{"formula": "B3 aluminum phosphide", "xc": "HSE06, on the structure from r2SCAN+rVV10", "optical dielectric constant ε∞ calculated with HSE06": 7.21, "observed": "electronic permittivity 7.54"}
{"formula": "half-Heusler titanium cobalt antimonide", "xc": "HSE06, on the structure from r2SCAN", "optical dielectric constant ε∞ calculated with HSE06": 17.02}
{"formula": "magnesium sulfide (MgS)", "sg": "F-43m, #216", "xc": "HSE06, on the structure from r2SCANh", "optical dielectric constant ε∞ calculated with HSE06": 3.74, "observed": "MgS (rock salt, Fm-3m): electronic permittivity 5.1"}